DFT results

crystal	space group	case	method	remark	result	experiment
hexagonal Au3Cu	P6_3/mmc	-	vdW-DF3-opt1	-	density of states within about 0.2 eV of the Fermi level 0.298 states/eV per atom	-
tetragonal MnCr7	I4/mmm	-	DFT (r2SCAN)	doubtful	density 6.592 g/cm³; mean distance to the nearest neighbour 2.574 Å; lattice constant a 4.209 Å; lattice constant c 11.91 Å; mean distance from the Mn site to its 8 nearest neighbours 2.583 Å	-
diamond cubic lead	-	-	DFT (PBEsol)	-	volume 41 Å³/atom	Pb (Fm-3m): volume = 30.32 Å³/atom (diffraction)
CsKHgTe	F-43m	-	hybrid DFT (HSE06)	-	volume 42 Å³/atom	-
tetragonal CuHg2BS4	I-4	uniaxial strain ε = +1.5% along [100]	PET-OMat-S (machine-learned potential)	-	energy relative to the unstrained cell 0.710 meV/atom; uniaxial stress, positive in tension 0.775 GPa	-
MgCd3Te4	P3m1	-1% uniaxial strain along [1-100]	RS-DDH	-	theoretical band gap 1.9 eV	-
double perovskite strontium aluminum niobate	-	uniaxial strain ε = +0.8% along [110]	DFT (r2SCAN)	-	energy relative to the unstrained cell 0.691 meV/atom; uniaxial stress, positive in tension 2.333 GPa	-
trigonal Li2BaCaP2	P-3m1	-	DFT (PBEsol)	-	hole mass (harmonic mean over directions) 0.215 m_e; shear modulus (Hill average) 35.55 GPa; Young's modulus (Hill average) 85.52 GPa; elastic constant C11 102.8 GPa; elastic constant C12 21.76 GPa	-